DFT results

As measured, unstrained HfO2 (P21/c) has a highest zone-centre phonon of 773 cm⁻¹ (Raman scattering). Calculations on anatase HfO₂ (space group I4₁/amd) (strained +2.4% in shear between [110] and [001]) with DFT-PBEsol (remark: without LO-TO splitting) yield an ω_max(Γ) of 658 cm-1. Measurements on AgTeTl (Pnma) find a volume of 27.44 Å³/atom (diffraction). With PET-OMAD-S (machine-learned potential), we obtain for AgTeTl (space group Pnma) a cell volume per atom of 27 Å^3/atom. With DFT-PBEsol, we obtain for Al₂LaO₆Y (space group I4̄2m) (keeping the LaBiAl₂O₆ lattice) an electron effective mass of 0.65 m_0. Calculations on CoPd (space group R3̄m) with RPBE (remark: doubtful: it includes the strain energy of another functional's geometry) yield a ΔE (vs. P3m1 phase) of 36.83 meV per atom.